crystal & symmetry & system & measured & functional & remark & result \\
\hline
Hf$_{4}$Sn$_{2}$C$_{3}$ & P$\bar{3}$m1, No. 164 & - & - & r2SCAN & - & heat of formation -0.82 eV/atom \\
Hf$_{3}$ZnC$_{2}$ & P6$_{3}$/mmc, No. 194 & - & - & r2SCAN & - & magnetization M 0.00 Bohr magnetons per atom \\
monoclinic AgO & - & - & band gap = 1.1 eV (upper end of a quoted experimental range) & r2SCAN & - & theoretical band gap E$_{g}$ 0.16 eV \\
Zr$_{2}$W$_{3}$Os(21$\bar{3}$1) & R$\bar{3}$m, No. 166 & - & - & r2SCAN & - & surface formation energy 3.03 J/m² \\
Zn$_{16}$Sn$_{8}$Si$_{8}$P$_{31}$H & P1, No. 1 & - & - & r2SCAN & - & cell volume per atom 20.7 A^3/atom \\
InGa2Al3As6 & P31m & - & - & HSE06 & - & theoretical band gap E$_{g}$ 1.60 eV \\
LiY$_{2}$AgTe$_{4}$ & P3m1, No. 156 & neutral tellurium-site vacancy ($\mathrm{V_{Te}}$) & - & r2SCAN+rVV10 & - & change in net magnetic moment per vacancy 0.00 μB \\
AuIn$_{2}$AlAs$_{2}$Te$_{2}$(001) & P$\bar{4}$m2, No. 115 & - & - & r2SCAN+rVV10 & - & ionization potential (IP) 5.74 eV \\
Sn$_{9}$As$_{6}$OS$_{2}$ & P31m, No. 157 & - & - & r2SCAN & - & magnetization M 0.00 Bohr magnetons per atom \\
Zr$_{3}$GaN(130) & Cmcm, No. 63 & - & - & r2SCAN & on (130), next to Zr & dissociative chemisorption energy of H$_{2}$O with fragments on neighbouring sites at the r²SCAN level -2.92 eV \\
Mg2Mo3O8 & P63mc & ion: Cu, by: interstitial, directions: 1 & - & r2SCAN (on a learned potential's structures, which DFT didn't relax again where its forces were small, with any size correction from that potential's own relaxations) & here with no correction for the supercell's size & diffusion barrier of interstitial copper along the most favourable path 0.64 eV \\
La$_{4}$IrCu$_{2}$Si$_{3}$HBr & P3m1, No. 156 & - & - & r2SCAN & - & cell volume per atom 21.7 A^3/atom \\
Ba$_{2}$CeN$_{2}$ & C2/m, No. 12 & - & - & r2SCAN+rVV10 & - & highest magnetic moment on any atom 0.57 μB; energy by which FM order is favored over the best competing order -19 meV per magnetic atom \\
CaCu$_{2}$O$_{4}$ & P4$_{2}$/mmc, No. 131 & - & - & HSE06 & - & theoretical band gap E$_{g}$ 2.07 eV \\
Bi$_{4}$GeTe$_{4}$(10$\bar{1}$3) & P$\bar{3}$m1, No. 164 & - & - & r2SCAN+D4 & - & work function 4.19 eV \\
ordered Ti$_{3}$Ge$_{0.5}$Si$_{0.5}$ & P$\bar{4}$, No. 81 & - & - & r2SCAN & - & average energy of a set of vacancies 2.48 eV \\
SrLa2Al3O9 & P-3m1 & - & - & r2SCAN & - & heat of formation -3.38 eV/atom \\
ScWC$_{2}$(101) & Pnma, No. 62 & - & - & r2SCAN & - & surface formation energy 2.16 J/m² \\
FeCoNi2 & P4/mmm & (221) surface & - & r2SCAN & - & surface formation energy 2.61 J/m² \\
LiRhCdSn & F$\bar{4}$3m, No. 216 & - & - & r2SCAN+rVV10 & - & bulk modulus B 109 GPa \\
Ba$_{7}$V$_{4}$O$_{17}$ & R$\bar{3}$m, No. 166 & - & - & HSE06 & - & theoretical band gap E$_{g}$ 4.62 eV \\
B$_{3}$ON$_{2}$F & P2$_{1}$/c, No. 14 & - & - & DD-r2SCANH & - & difference between the lowest direct and fundamental band gaps (E$_{dir}$ − E$_{g}$) in DD-r2SCANH 0.05 eV \\
Na$_{3}$CuNb$_{2}$Sb$_{2}$O$_{12}$ & P$\bar{1}$, No. 2 & - & - & r2SCAN & - & bulk modulus B 81 GPa \\
Ba2Pd3Ge & R-3m & - & - & r2SCAN & - & shear modulus 13 GPa; E 36 GPa \\
LuYO$_{3}$(10$\bar{1}$2) & P6$_{3}$/mmc, No. 194 & - & - & r2SCAN+rVV10 & about 1.7 eV less on a face of like energy; a learned potential puts a cut that couldn't be used 0.26 J/m² lower & electron affinity χ from a semilocal functional 2.30 eV; E$_{vac}$ − E$_{VBM}$ (semilocal DFT) 5.88 eV \\
ordered Ba$_{0.5}$Ca$_{0.5}$ & P4/mmm, No. 123 & - & - & r2SCAN & - & cell volume per atom 54.2 A^3/atom \\
Cs4Pr6OsI13(11-1) slab & C2/m & - & - & r2SCAN+rVV10 & - & surface formation energy 0.24 J/m² \\
La$_{3}$TiSb$_{5}$ & P6$_{3}$/mcm, No. 193 & compare: elements & - & RPBE & - & volume V from the Hammer–Hansen–Nørskov functional (RPBE) 28.79 A^3/atom; formation energy computed using the RPBE functional -0.987 eV/atom \\
LiAlTi$_{2}$O$_{6}$ & R3, No. 146 & neutral oxygen-site vacancy ($\mathrm{V_{O}}$) & - & r2SCAN & - & change in net magnetic moment per vacancy 0.00 μB \\
Ca$_{3}$GeO & R$\bar{3}$m, No. 166 & interstitial hydrogen ($\mathrm{H_{i}}$) & - & r2SCAN, against HSE06's band edges & - & donor ionization energy 0.94 eV; acceptor ionization energy ΔE$_{A}$ from the valence band edge 0.29 eV; deepest defect level measured from the nearest band edge 0.29 eV; defect formation energy of interstitial hydrogen in the +1 charge state for E$_{F}$ at the top of the valence band 0.80 eV \\
LiSi$_{2}$As$_{3}$ & Cc, No. 9 & interstitial hydrogen ($\mathrm{H_{i}}$) & - & r2SCAN+rVV10 & - & interstitial hydrogen binding energy -0.88 eV; relaxation volume of one H interstitial 7.9 Å³; change in total magnetization of the cell upon insertion of one H atom 0.00 μB \\
Zn2BeS3 & Cmc21 & - & - & HSE06 with spin-orbit coupling where it matters, at 300 K & - & HSE06 hole DOS mass 0.99 m_0 \\